First-principles data

orthorhombic AlCu2Ag (Pmmn), (100) face, 8.6 Å film by r2SCAN => computed band gap 0.00 eV
CaMg5Ga2 (Immm) by HSE06 => computed band gap 0.00 eV
monoclinic Pd8BaP2 (C2/m) by HISS => computed band gap 0.00 eV
W2SeTe3 (Pmc21) by HSE06 => computed band gap 1.29 eV
trigonal IrLiRb2H6 (P-3m1), (11-20) face, 11.8 Å film by HSEsol+SOC => computed band gap 3.14 eV
cubic RhYSb (F-43m), (110) face, 11.4 Å film by N12 => computed band gap 0.00 eV
cubic CoNb3C4 (Pm-3m) by r2SCAN => computed band gap 0.00 eV
rhombohedral MoSSe (R3m), 2D sheet, 2 layers by HISS => computed band gap 1.67 eV; vs measured: MoSSe (P3m1): optical gap 1.68 eV (film, 1 layer, photoluminescence)
Au2CuSn4 (C2/m), (110) surface, 7.7 Å film by HSE06 => computed band gap 0.00 eV
tetragonal Zn2MgTe3 (I-4m2), (100) face, 10.9 Å film by HSE06 => computed band gap 2.70 eV
Ru2Rh3Pt4 (C2/m), (100) surface, 21.8 Å film by HSE06 => computed band gap 0.00 eV
monoclinic AgNiSr3 (C2/m), (010) face, 8.2 Å film by r2SCAN => computed band gap 0.00 eV
triclinic MnTlLi2Br6 (P-1), (100) face, 15.6 Å film by HSEsol (remark: doubtful: the cells may differ in a second way, such as a distortion that only some of them made, so their differences needn't come from the stated change) => computed band gap 0.98 eV
cubic Y4Sb3Bi (Pm-3m) by N12-SX => computed band gap 0.00 eV
cubic ZnPtHfMg (F-43m), (110) face, 9.1 Å film by r²SCAN+D3(BJ)+SOC => computed band gap 0.00 eV
tetragonal NiRb3O2 (P4_2/mnm), (100) face, 6.2 Å film by HSE06 (remark: doubtful) => computed band gap 0.71 eV